Computed values

With r2SCAN, we obtain for ZnS in P3m1 (-2.4% isotropic strain within the (11-20) plane) a m_h* (harmonic average over directions) of 0.443 m_0, a strain energy per atom of 10.52 meV/atom and an average in-plane stress (tensile positive) of -3.457 GPa. Measurements on unstrained ZnS (phase not stated) find a hole mass of 0.58 m_e (300 K, zincblende and wurtzite not distinguished).

With PBEsol, we obtain for half-Heusler GdPdBi a lattice constant a of 6.665 Å, a crystallographic density D_x of 10.61 g/cm^3 and a mean nearest-neighbour distance of 2.886 Å. When it is measured, a = 6.68 Å (single crystal, XRD on crystal facets).

Calculations on PdCo2RhO6 in R3 (R3 configuration, 50% heteroatomic pairs) with SOGGA11 (remark: doubtful: it includes the strain energy of another functional's geometry) yield a relative energy taking the R3 atomic ordering with 100% unlike-species pairs as zero of 1.566 meV/atom.

With HSE06, we obtain for Ca2CuF8 in C2/m (+3% isotropic strain within the (010) plane) a computed E_g of 0.98 eV.

Calculations on InAl3Se2Te4 in Imm2 (on the lattice of InSb3Se2Te4) with LDA (remark: doubtful: a control may not isolate what it is meant to, or may not be quite as described) yield a mean density of states in a window of roughly ±0.2 eV centred on E_F of 0.490 states/eV per atom.

With SevenNet-0 (machine-learned potential), we obtain for BaCu2AlS4 in I-42m a compression modulus of 52 GPa.

Calculations on HgCdSeTe in R3m with PBEsol yield a lowest zone-centre optic mode frequency (negative when imaginary) of 22.96 cm-1.

With PBEsol, we obtain for CsNaGeF6 in P312 a Hill shear modulus of 8.89 GPa, a Hill-averaged Young's modulus of 23.67 GPa, a c11 of 38.17 GPa, a c12 of 21.75 GPa and a c13 of 15.57 GPa.